Computed values

B20 ruthenium monosilicide; PBE; V/N: 13 Å^3/atom
Ag2PdSn (Pm, monoclinic), -1.5% (100) biaxial strain; PBEsol; density of states within about 0.2 eV of the Fermi energy: 0.346 states/eV per atom; strain energy E_s: 4.204 meV atom⁻¹; ⟨σ_∥⟩ (tension positive): -2.601 GPa
ScGaAl2N4 (P3m1, trigonal); PET-OMat-S (machine-learned potential); elastic modulus C44: 69.06 GPa
CuNi (P4/nmm); PBE; formation enthalpy: 0.0 eV per atom
ScIn2GaO6 (R3, rhombohedral), [11-20] axis strained by -2.4%, remaining dimensions unchanged; HSE06; calculated lowest direct bandgap: 4.585 eV
Li2Be2CTe (P4mm, tetragonal), under an applied pressure of 20 GPa; r2SCAN+D3(BJ); density of states within about 0.2 eV of the Fermi energy: 0.174 states/eV per atom
SrZnRuO4 (I4mm, tetragonal); PBEsol; V/N: 12 Å^3/atom
PbCdTe2 (R-3m), -0.5% biaxial strain in the (0001) plane; PBE; strain component in the direction normal to (0001): 0.521 %
thallium indium sulfide-II (R-3m, rhombohedral), strained +6.75% in shear between [0001] and [11-20]; LDA; strain energy E_s: 9.806 meV atom⁻¹; τ: 2.018 GPa
Co3Ni2Si10 (C2/m, monoclinic); PBEsol (remark: doubtful: it includes the strain energy of another functional's geometry); formation enthalpy: -0.5 eV per atom
C15 NbCr2, -1% (111) biaxial strain; PBEsol; density of states within about 0.2 eV of the Fermi energy: 1.069 states/eV per atom; strain energy E_s: 2.792 meV atom⁻¹; ⟨σ_∥⟩ (tension positive): -3.453 GPa
Pt (Fm-3m), -1.5% biaxial strain in the (001) plane; GFN1-xTB (tight binding); V/N: 17 Å^3/atom; vs experiment: unstrained Pt (Fm-3m): volume = 15.08 Å³/atom (diffraction)
Pt5Ge2Si3 (C2/m), on the lattice of Co5Ge2Si3; r²SCAN (remark: doubtful: it relaxed to a cell whose proportions differ from the given one's by over 8%); density of states within about 0.2 eV of the Fermi energy: 0.228 states/eV per atom
zirconium monosilicide (ZrSi) (P63/mmc, hexagonal); vdW-DF-cx (remark: doubtful); density of states within about 0.2 eV of the Fermi energy: 0.199 states/eV per atom
ordered MnS0.5Se0.5 (C222, orthorhombic); PET-OMat-S (machine-learned potential) (remark: doubtful); formation enthalpy: -0.4 eV per atom
In3NPAs (Imm2, orthorhombic), strained +4.5% in shear between [010] and [001]; PET-MAD-S 1.6+D3(BJ) (machine-learned potential); strain energy E_s: 6.418 meV atom⁻¹; τ: 1.981 GPa
zirconium chloronitride (ZrNCl), free-standing 2D crystal, uniaxial strain ε_yy = -1.5%, y in-plane and ⊥ shortest lattice vector; PBEsol; valence band maximum below the vacuum level: 6.6 eV
Mn2GeMoO7 (Cm, monoclinic); PBEsol; max. atomic spin moment m_s: 3.850 μ_B
Hf2VSe6, free-standing 2D crystal, in-plane ε_xx = ε_yy = +1.2%; MACE-MPA-0 (machine-learned potential); strain energy E_s: 2.209 meV atom⁻¹; mean in-plane 2D stress (positive = tensile): 0.737 N/m
CdPbO2, sheet; PBEsol; CBM effective mass: 0.67 mₑ
Mg2SiO4 (P-3m1), +3% biaxial strain in the (10-10) plane, other dimensions held; PET-OMat-S+D3(BJ) (machine-learned potential); lowest optical-branch frequency at the BZ center (negative for an imaginary mode): 138.7 1/cm
cubic inverse perovskite Ca3GeO; PET-MAD-S 1.6 (machine-learned potential); V/N: 21 Å^3/atom; vs experiment: volume = 21.14 Å³/atom (diffraction)
Zn3SeTe2 (C222); r2SCANh (remark: doubtful: it includes the strain energy of another functional's geometry); relative energy E_rel (reference: I-4m2 ordering): -0.375 meV atom⁻¹
ordered Hf0.25Ti0.75O2 (C2/m, monoclinic), uniaxial strain ε = +1.5% along [010]; GFN1-xTB (tight binding); m_h* (harmonic average over directions): 0.811 mₑ; strain energy E_s: 1.714 meV atom⁻¹; σ_uniaxial (tensile > 0): 3.684 GPa